Computed values

CuIn3P2S2 [P-4m2] | r2SCAN meta-GGA | volume 23.4 Å³ per atom
Sc4O4Te3 [Amm2] | HSE06 hybrid DFT | calculated band gap 0.00 eV
MgZrAg [P4/nmm], (001) surface | r2SCAN meta-GGA (remark: on (001), with the saddle 0.18 eV below the gas) | barrier to splitting gaseous H2O in r2SCAN 0.00 eV
iron diboride [Pmmn], neutral Fe vacancy, Fe-rich growth conditions | r2SCAN meta-GGA | defect formation energy 3.86 eV
beta-zinc molybdenum oxide | an optimally tuned hybrid with spin-orbit coupling | calculated band gap 4.00 eV [lab value: band gap = 3.22 eV (wolframite)]
dithallium trioxide [Ia-3], spin-paired calculation | r2SCAN meta-GGA | volume 14.9 Å³ per atom [lab value: Tl2O3 (Ia-3): volume = 14.62 Å³/atom (diffraction)]
YTiGe [I4/mmm], (001) surface | r²SCAN+rVV10 | work function 2.97 eV
ZnGaPS [R3m] | evGW0 | calculated band gap 3.10 eV
Ti6Pd7Al16 [Fm-3m], (100) surface | r²SCAN+rVV10 | surface energy 1.99 J/m²
Ce2Cu2Zn [C2/m], (110) surface, slab: large | RPBE | adsorption energy of H by RPBE -0.444 eV
Fe2Co13 [C2/m], (510) surface | r2SCAN meta-GGA | work function 5.07 eV
Mn6CuGeN2 [P4/mmm] | r2SCAN meta-GGA | density 6.56 g/cm³ | energy above competing phases 27 meV/atom | cohesive energy 4.02 eV/atom | states at Fermi level 0.51 per eV per atom